formula	space group	case	method	atomic volume [Å³ per atom]	expt.
hexagonal-diamond Ge	P6_3/mmc, no. 194	biaxial ε_∥ = -0.8%, (10-10) plane	optB86b-vdW	23.6	unstrained Ge (Fd-3m): volume 22.63 Å³/atom (diffraction)
ordered Ge0.1Si0.9	I-4m2, no. 119	-	GGA-PBEsol	20.3	-
GeSi3C3Sn	Cm	-	PET-OMat-S (machine-learned potential)	14.3	-
SnSrTa2O6 (tin strontium tantalum oxide)	P4/mmm, no. 123	-	GGA-PBE	13.3	-